First-principles data

Q: What does DFT (PBEsol) give for a zirconium-for-scandium substitution (Zr$_{Sc}$) in YScRhNi (F-43m, no. 216) (1 in 8)?
A: The DOS within ~0.4 eV of E$_F$ is 0.642 states/eV per atom.

Q: What does HISS give for a neutral Se-on-W antisite (site 2 of 3) in NbW3SSe7 (Pm) (24-atom cell)?
A: The DOS within ~0.4 eV of E$_F$ is 0.332 states/eV per atom.

Q: What does GAM give for Ag$_7$In$_3$ (C2/m, no. 12)?
A: The volume is 20.4 Å^3/atom.

Q: What does HSE12s give for Cs$_2$TaBr$_3$ClI$_2$ (Fmm2, no. 42)?
A: The volume is 39.5 Å^3/atom.

Task: estimate the MACE-MPA-0 (machine-learned potential) result for Sc$_3$Cu$_2$AgSe$_6$ (P-31m, no. 162).
Answer: highest phonon frequency at q = 0 for the cell used in the calculation 234.5 cm^-1

Task: estimate the WC result for Ag$_2$Cu$_7$ (C2/m, no. 12).
Answer: DOS within ~0.4 eV of E$_F$ 0.291 states/eV per atom

Task: estimate the DFT (PBEsol) result for a (110)-oriented film of LaAu$_2$ (about 8 Å thick, with Ag for the outermost Au).
Answer: WF 3.37 eV

Q: What does DFT (PBEsol) give for a neutral Cu vacancy (6-fold site) in CaCu7O12 (Im-3) (40-atom cell, from the pure elements)?
A: The energy of formation is 4.11 eV.

Task: estimate the HSE06 hybrid DFT result for TiFeP (P-62m, no. 189) (remark: doubtful: it includes the strain energy of another functional's geometry).
Answer: ΔH$_f$ -0.69 eV/atom

Q: What does r2SCAN+D3(BJ) give for a neutral Pt-on-Mo antisite (site 1 of 4) in Mo9Pt2Ag (P2/m) (24-atom cell, from the pure elements)?
A: The energy of formation is -0.73 eV.

Task: estimate the DFT (PBEsol) result for SrIrNiZn (R3m).
Answer: ΔH$_f$ -0.19 eV/atom

Q: What does DFT (PBEsol) give for Ge substituting for Al (site 6 of 6) in Al3PAsSb (P1) (1 in 24)?
A: The computed largest E$_g$ near the Fermi energy is 0.636 eV and the computed gap between the highest occupied and lowest unoccupied levels is 0.000 eV.

Task: estimate the r2SCAN meta-GGA result for VFe$_5$C$_2$ (P2$_1$, no. 4) (remark: doubtful).
Answer: volume 9.9 Å^3/atom

Q: What does vdW-DF2 give for the (100) YAgSnTe$_3$ surface (P2$_1$/m, no. 11) (8.5 Å film)?
A: The computed smallest direct gap is 0.534 eV.

Task: estimate the rVV10 result for a nanosheet of Hf$_2$TaSe$_4$Te$_2$ (C2/m, no. 12) (1 layer).
Answer: energy of cleavage 0.39 J/m2

Q: What does DFT (PBEsol) give for the (110) surface of CsPSSe2 (Immm) (17.0 Å film)?
A: The surface energy per unit area is 0.07 J/m2.

Q: What does DFT-LDA give for tetragonal CePd2Si2 (100) (I4/mmm) (8.3 Å thick film)?
A: The computed band gap is 0.00 eV.
As measured, bulk CePd2Si2 (I4/mmm) has a band gap of 0 eV (a metal, no gap).

Task: estimate the r2SCAN+D3(BJ) result for sodium carbodiimide (C2/m, no. 12).
Answer: volume 12.5 Å^3/atom

Task: estimate the HSE06 hybrid DFT result for Mn6Co5Ni (Immm) (remark: doubtful: the cells may be in different spin or electronic states, so their differences needn't come from the stated change).
Answer: DOS within ~0.4 eV of E$_F$ 0.661 states/eV per atom and spin polarization near the Fermi level -64.95 %

Q: What does HSE06 hybrid DFT give for GaB$_5$P$_6$ (P3m1, no. 156)?
A: The DOS within ~0.4 eV of E$_F$ is 0.045 states/eV per atom, the G$_{Hill}$ is 130.2 GPa, the modulus of elasticity (Hill average) is 302.5 GPa, the c$_{11}$ is 326.1 GPa, the c$_{12}$ is 66.15 GPa and the c$_{13}$ is 32.86 GPa.

Task: estimate the HSE06 hybrid DFT result for Y$_3$SnTe$_2$ (C2/m, no. 12).
Answer: DOS within ~0.4 eV of E$_F$ 0.291 states/eV per atom

Q: What does vdW-DF3-opt2 give for the (110) surface of AuCu (I41/amd) (12.0 Å film)?
A: The DOS within ~0.2 eV of E$_F$ is 0.283 states/eV per atom.

Task: estimate the HSE06+D3 result for a nanosheet of divanadium pentoxide (C2/m, no. 12) (2 layers).
Answer: energy of cleavage 0.33 J/m2

Task: estimate the HSE06 hybrid DFT result for Ga$_4$Ge$_2$SeS (I-4, no. 82).
Answer: hole effective mass (harmonic mean over directions) 0.264 mₑ and mixing enthalpy with respect to I-42d Ga$_2$GeS and I-42d Ga$_2$GeSe 2.905 meV per atom